{"formula": "scandium gallium oxide ScGaO3", "sg": "R3c, rhombohedral", "case": "cell parameters taken from InGaO3", "xc": "LDA", "calculated lowest direct band-gap energy E_dir [eV]": 3.435}
{"formula": "rubidium yttrium fluoride RbYF4", "sg": "R-3m, rhombohedral", "xc": "PBE", "volume per atom [Å³ per atom]": 17.7}
{"formula": "Ni6GaBi intermetallic", "sg": "Pmm2, orthorhombic", "xc": "LDA", "DOS within ~0.2 eV of EF [states/eV per atom]": 0.718}
{"formula": "cristobalite-type germanium dioxide", "sg": "P4_12_12, tetragonal", "case": "-1.6% biaxial strain parallel to (001)", "xc": "PET-MAD-S 1.6 (machine-learned potential)", "volume per atom [Å³ per atom]": 14.3, "expt.": "unstrained GeO2 (P42/mnm): volume = 9.23 Å³/atom (diffraction)"}
{"formula": "zinc tin antimonide", "sg": "I-42d, tetragonal", "case": "at 2 GPa", "xc": "MACE-MPA-0 (machine-learned potential)", "remark": "without LO-TO splitting", "highest phonon wavenumber at q = 0 (without LO–TO splitting) [cm^-1]": 205}
{"formula": "cubic rubidium germanium bromide", "sg": "Pm-3m, cubic", "xc": "PBEsol", "remark": "doubtful: the gap is so narrow that the bands may be inverted", "average electron effective mass [mₑ]": 0.05}
{"formula": "AlCu intermetallic", "sg": "Cmmm, orthorhombic", "xc": "PBEsol", "calculated energy gap [eV]": 0.00, "expt.": "AlCu (C2/m): band gap = 0 eV (metallic, no gap)"}
{"formula": "cobalt platinum nickel silicide CoPt2NiSi4", "sg": "Pm, monoclinic", "case": "at 6 GPa", "xc": "r2SCAN", "a-axis lattice constant [Å]": 5.235, "unit-cell parameter b [Å]": 3.419, "c lattice constant [Å]": 5.809, "ρ [g/cm3]": 9.903, "avg. NN distance rNN [Å]": 2.300, "shortest Ni–X distance (X in the first shell) [Å]": 2.242}
{"formula": "ordered Ge0.25Si0.75C", "sg": "P3m1, trigonal", "case": "-0.5% biaxial strain parallel to (0001)", "xc": "r2SCAN", "volume per atom [Å³ per atom]": 10.6}
{"formula": "tantalum diselenide", "case": "ultrathin sheet", "xc": "PBEsol", "workfunction [eV]": 5.44}
{"formula": "FeCo2 intermetallic", "sg": "P-3m1, trigonal", "xc": "MS2", "DOS within ~0.2 eV of EF [states/eV per atom]": 0.684, "average band velocity magnitude at EF [10⁵ m/s]": 3.904, "DOS spin polarization near EF [%]": -53.23, "maximum spin magnetic moment on a single atom [Bohr magnetons]": 2.576}
{"formula": "molybdenum cobalt nickel phosphide Mo2CoNiP2", "sg": "P-62m, hexagonal", "xc": "RPBE", "DOS within ~0.4 eV of EF [states/eV per atom]": 0.644}